{"compound": "NiPtS2Br2", "space_group": "P-3m1", "system": "temperature: 300", "method": "Boltzmann equation in the hybrid HSE06+D3", "remark": "without scattering by spins", "mean lattice thermal conductivity at 300 K by the Boltzmann equation in HSE06 [W/(m K)]": 28.08, "lattice thermal conductivity in its worst direction at 300 K by the Boltzmann equation in HSE06 [W/(m K)]": 1.25, "ratio of the best direction's lattice thermal conductivity to the worst's at 300 K by the Boltzmann equation in HSE06": 33.26}
{"compound": "Al4Sb3As", "space_group": "P-43m", "method": "r2SCAN+rVV10", "largest acousto-optic figure of merit for longitudinal sound [10⁻¹⁵ s³/kg]": 25.60, "largest Brillouin figure n⁷p²/ρv [10⁻⁹ m² s/kg]": 134.9, "change of the mean refractive index with pressure [10⁻³ per GPa]": -14.15, "largest stress-optic coefficient [per TPa]": 25.48}
{"compound": "CaPrSe2", "space_group": "P4/mmm", "system": "spin-orbit: if heavy", "method": "phonons alone in r2SCAN, at 300 K", "phonon-limited resistivity at 300 K [μΩ cm]": 22.88, "mean free path of electrons at 300 K in r2SCAN, with any correction for spin-orbit coupling [nm]": 9.2}
{"compound": "Ra2AuP", "space_group": "Fm-3m", "system": "temperature: 300", "method": "r2SCAN+rVV10", "lattice thermal conductivity along c at 300 K by the Boltzmann equation in r2SCAN [W/(m K)]": 1.40}
{"compound": "HfMnCo4Al2", "space_group": "P4/mmm", "method": "DFT-r2SCAN", "bulk modulus [GPa]": 186}
{"compound": "Cs6Ti2O7", "space_group": "P21/c", "method": "DFT-r2SCAN", "volume [Å³/atom]": 24.2}
{"compound": "MgZnS2", "space_group": "P-4m2", "system": "(001) surface", "method": "DFT-r2SCAN", "surface energy [J/m2]": 0.73}
{"compound": "Cr3Rh2O12", "space_group": "R-3", "method": "r2SCAN+U", "volume [Å³/atom]": 14.5}
{"compound": "GdAu3O6", "space_group": "R-3", "method": "HSE06, on the structure from r2SCAN, of the electrons alone, at long wavelengths", "birefringence in HSE06": 0.186, "refractive index in HSE06": 2.488}
{"compound": "(SF3)(BF4)", "space_group": "I-4", "method": "HSE06+D3", "formation energy [eV/atom]": -2.29, "experiment": "(SF3)(BF4) (phase not stated): formation enthalpy -2025 kJ/mol (298 K)"}
{"compound": "Zr3SeS5", "space_group": "Pmn21", "method": "r2SCAN+rVV10", "lowest optical vibration at Γ [cm⁻¹]": 30, "highest vibration at Γ, with the longitudinal shift [cm⁻¹]": 404, "static birefringence": 3.10, "lowest polar vibration [cm⁻¹]": 83}
{"compound": "Al2Si5As2", "space_group": "P3m1", "method": "r2SCAN's bands fitted to HSE06's (with spin-orbit coupling)", "band gap of the bands used, in HSE06 with spin-orbit coupling, negative for an overlap [eV]": 0.29}
{"compound": "ScSnS2", "space_group": "R-3m", "method": "r2SCAN+rVV10", "formation energy [eV/atom]": -1.40}
{"compound": "ZrTiTe4", "space_group": "P2/m", "method": "r2SCAN+rVV10", "volume [Å³/atom]": 29.1}
{"compound": "marcasite-type FeP2", "space_group": "Pnnm", "method": "DFT-r2SCAN", "highest vibration at Γ, without the longitudinal shift [cm⁻¹]": 497, "share of the strongest infrared line in the strength of all [%]": 45, "strength of the strongest infrared line [km/mol per formula unit]": 1527, "strength per volume of all the infrared lines [km/mol per Å³]": 89.63, "frequency of the strongest infrared line [cm⁻¹]": 319}
{"compound": "Tb5Fe12Sb7", "space_group": "P4/mmm", "method": "DFT-r2SCAN", "bulk modulus [GPa]": 77}
{"compound": "Sr4Ag2HgCd3V6O24", "space_group": "C2/c", "method": "DFT-r2SCAN", "magnetic moment [μB/atom]": 0.00}
{"compound": "YSi3O2", "space_group": "P-3m1", "method": "DFT-r2SCAN", "magnetic moment [μB/atom]": 0.00}
{"compound": "MgZn3Si3As6S", "space_group": "R3", "method": "r2SCANh", "magnetic moment [μB/atom]": 0.00}
{"compound": "KSc3Te4", "space_group": "R-3m", "system": "(10-11) facet", "method": "DFT-r2SCAN", "work function [eV]": 3.15}
{"compound": "Zn6(BF4)2As3F", "space_group": "P31m", "method": "r2SCAN+rVV10", "density [g/cm³]": 3.68, "energy above competing phases [meV/atom]": 74, "cohesive energy [eV/atom]": 3.81}
{"compound": "MoZn3Ga3", "space_group": "R-3m", "system": "start: r²SCAN", "method": "G₀W₀@r2SCAN", "lifetime of electrons at 2 eV by G0W0 [fs]": 5.4, "inelastic mean free path of electrons at 2 eV by G0W0 [nm]": 3.3, "lifetime of holes at 2 eV by G0W0 [fs]": 11.6, "inelastic mean free path of holes at 2 eV by G0W0 [nm]": 4.5, "inelastic mean free path of electrons at 5 eV by G0W0 [nm]": 1.8}
{"compound": "MgNi3CoO8", "space_group": "P-1", "method": "r2SCAN+U", "largest atomic moment [μB]": 0.92, "magnetisation [T]": 0.09, "lead of parallel spins over the best other order [meV per magnetic atom]": 214.5}
{"compound": "ZrTaN3", "space_group": "R-3", "system": "wavelength: 355, thickness: 2000, diameter: 80, bias: 5, gap: HSE06, bands: semilocal, electron mobility: 31.5, hole mobility: 14.5", "method": "a photodiode's simulation (drift-diffusion from r2SCAN and HSE06, with an input set by hand)", "remark": "with an input set by hand", "photodiode bandwidth [GHz]": 1.36, "quantum efficiency at 355 nm [%]": 100, "bandwidth-efficiency product [GHz]": 1.36, "saturation current density [A/cm²]": 644.1}
{"compound": "ZnSi3ON4", "space_group": "Cc", "method": "DFT-r2SCAN", "density [g/cm³]": 3.75, "energy above competing phases [meV/atom]": 132, "cohesive energy [eV/atom]": 5.48}
{"compound": "LiAl5S8", "space_group": "I-4m2", "method": "DFT-r2SCAN", "magnetic moment [μB/atom]": 0.00}
{"compound": "popovite (Cu5O2(AsO4)2)", "method": "r2SCAN+U, with HSE06's ε∞", "highest vibration at Γ, with the longitudinal shift [cm⁻¹]": 896, "static birefringence": 0.64}
{"compound": "Cu21OTe16", "space_group": "Pm", "method": "DFT-r2SCAN", "magnetic moment [μB/atom]": 0.00}
{"compound": "Ag4Bi2O5", "space_group": "Pmm2", "method": "DFT-r2SCAN", "volume [Å³/atom]": 15.2, "experiment": "Ag4Bi2O5 (Pnna): volume 16.22 Å³/atom (diffraction)"}
{"compound": "TaBeB", "space_group": "P-6m2", "method": "G₀W₀@r2SCAN", "lifetime of electrons at 2 eV by G0W0 [fs]": 25.4, "inelastic mean free path of electrons at 2 eV by G0W0 [nm]": 21.2, "inelastic mean free path of electrons at 5 eV by G0W0 [nm]": 2.7}
{"compound": "LiHg2GaSe4", "space_group": "I-42m", "method": "HSE06+D3", "magnetic moment [μB/atom]": 0.00}
{"compound": "Li4Al8Nb3VN16", "space_group": "P21", "method": "DFT-r2SCAN", "bulk modulus [GPa]": 143}